YTlS$_2$ in #164 by r²SCAN -> average volume per atom 26.6 Å^3/atom
Re$_4$Mo$_3$W in #6 by r²SCAN -> average volume per atom 15.3 Å^3/atom
AgYS$_2$ in #164 by r2SCAN+rVV10 -> average volume per atom 21.2 Å^3/atom
B2 PdZn in Pm-3m by r²SCAN -> average volume per atom 13.9 Å^3/atom; vs expt.: PdZn (P4/mmm): volume = 14.06 Å³/atom (diffraction)
Ge$_2$Te$_3$ in #162 by r²SCAN -> average volume per atom 30.8 Å^3/atom
Hf$_2$GaInN$_2$Cl$_2$ in #147 by r2SCAN+rVV10 -> average volume per atom 18.9 Å^3/atom
CsCl-type NiMn by r²SCAN -> average volume per atom 12.4 Å^3/atom; vs expt.: volume = 13.23 Å³/atom (diffraction)
Sn$_2$Au$_3$Si$_3$P$_6$ in #217 by r²SCAN -> average volume per atom 19.7 Å^3/atom
NbSe$_2$I$_2$ in #12 by r2SCAN+rVV10 -> average volume per atom 30.4 Å^3/atom
SnZnAsP in #24 by r²SCAN -> average volume per atom 23.9 Å^3/atom
Pt6SbAsTe2 in R3m by r2SCAN+D4 -> average volume per atom 20.1 Å^3/atom
Ba3Ir3Al2 in P-62m by vdW-DF3-opt2 -> average volume per atom 26.9 Å^3/atom
Zn$_4$H$_2$SCl$_4$ in #36 by r²SCAN -> average volume per atom 23.6 Å^3/atom
NaNbO$_3$ (sodium niobium oxide) in #36 by r2SCANh -> average volume per atom 11.8 Å^3/atom; vs expt.: NaNbO3 (Pbcm): volume = 11.88 Å³/atom (diffraction)
PrNiPbH2 in P63/mmc by r²SCAN -> average volume per atom 14.9 Å^3/atom
HgB$_2$Se$_2$ in #164 by r2SCAN+rVV10 -> average volume per atom 18.6 Å^3/atom